(110) TiSi surface [#225], 5.3 Å thick film / PBE / E_vac − E_F: 4.18 eV
GeSi2N4 [#6] / HSE06 / calculated band gap: 5.15 eV
Al3B3N3Sb2P [#189] / PBE+D3(BJ) / E_form: 0.03 eV/atom
LaFe2P2 [#139] / PBE / calculated band gap: 0.00 eV; vs expt.: band gap 0 eV (a metal, no gap)
MoSeTe [#186], two-dimensional crystal, 1-layer-thick film / LDA / E_form: -0.45 eV/atom
MgZnO2 [#156], neutral vacancy on the Mg sublattice (V_Mg) (site 3 of 3), supercell size: 36 atoms, reference: pure elements / PET-OMat-S (machine-learned potential) / formation energy: 8.00 eV
LaPd5 [#191], neutral vacancy on the La sublattice (V_La), Pd-rich case, periodic cell with 36 atoms / MACE-MPA-0 (machine-learned potential) / formation energy: 2.15 eV
Ga4SeS3 [#156] / HSE06 / calculated largest E_g near the Fermi energy: 2.194 eV / calculated energy gap between occupied and unoccupied states: 2.194 eV
2H-TaS2 [P63/mmc], sheet, 2 layers / LDA / cleaving energy: 0.40 J m⁻²
(11-20) CdZnSSe surface [#156], 8.2 Å thick film / HSE06@PBE / calculated band gap: 2.63 eV; vs expt.: Cd0.5Zn0.5S0.5Se0.5 (wurtzite, P63mc): band gap 2.45 eV (film, 300 K, optical transmission)
(001) Fe2Si surface [#139], 8.8 Å thick film / WC / mean density of states in a window of roughly ±0.2 eV centred on E_F: 1.006 states/eV per atom / spin polarisation near the Fermi level: -37.21 % / largest single-site spin moment (m_max): 2.125 Bohr magnetons
V12SnGeSi2 [#202] / PET-OMat-S (machine-learned potential) / bulk modulus: 163 GPa
NaLiTaNbO6 [#146] / PBE / CBM effective mass: 1.40 m_0
(100) tetragonal HfO2 surface, 10.8 Å thick film / WC (remark: doubtful: it includes the strain energy of another functional's geometry) / surface energy γ: 1.30 J m⁻²
RbLi2CaSe4 [#8], neutral vacancy on the Rb sublattice (V_Rb), 32-atom supercell / LDA / average nearest-neighbor outward relaxation at the defect site: -0.003 Å / maximum host-atom displacement Δr_max: 0.042 Å
NaScPd2 [P4/mmm] / PET-OMAD-S (machine-learned potential) (remark: without LO-TO splitting) / highest-frequency Γ mode without LO–TO splitting: 245 cm⁻¹